Al3AsSb2 (Imm2) (-1% biaxial strain in the (001) plane) was studied in DFT-PBE, where its longest Sb–X distance (X = first-shell neighbor) equals 2.685 Å and its out-of-plane strain ε⊥ for the (001) orientation equals 0.942 %. Within CHGNet 0.3.0 (machine-learned potential), CoZn (P-6m2) is found to have a lowest zone-centre optic mode frequency (negative when imaginary) of 105.3 1/cm. Within PET-MAD-S 1.6 (machine-learned potential), Li2AuSn (F-43m) is found to have an atomic volume of 17.0 Å³ per atom. Experimentally, it has a volume of 16.68 Å³/atom (diffraction). Within DFT-PBE, Cr7MoN8 (Cm) (remark: doubtful) is found to have an atomic volume of 8.4 Å³ per atom. Ta3NiSi4 (Pm) was studied in rSCAN (remark: doubtful: it includes the strain energy of another functional's geometry), where its ΔEf equals -0.33 eV/atom. A freestanding sheet of Sb2SSeI2 (in-plane εxx = εyy = -1.5%) was studied in HSE06@PBE, where its computed Eg^dir equals 2.466 eV. rutile HfO2 (uniaxially strained by +3% along [110]) was studied in DFT (LDA), where its computed Eg^dir equals 3.676 eV. In the lab, unstrained HfO2 (monoclinic, P21/c) shows a smallest direct gap of 5.61 eV (powder, 300 K, diffuse reflectance). A freestanding sheet of SiF4 was studied in DFT (LDA), where its electron effective mass equals 0.63 m_e. A15 V3Ga was studied in DFT-PBE, where its total magnetic moment per atom equals 0.19 μB/atom. Within PW91, Zn2Sb (P4/nmm) is found to have a DOS within ~0.2 eV of EF of 0.360 states/eV per atom. MgSnN2 (R3m) was studied in DFT (r2SCAN), where its lowest zone-centre optic mode frequency (negative when imaginary) equals 125.5 1/cm. tetragonal SrC2 was studied in DFT-PBEsol, where its static dielectric constant ε0 equals 9.8.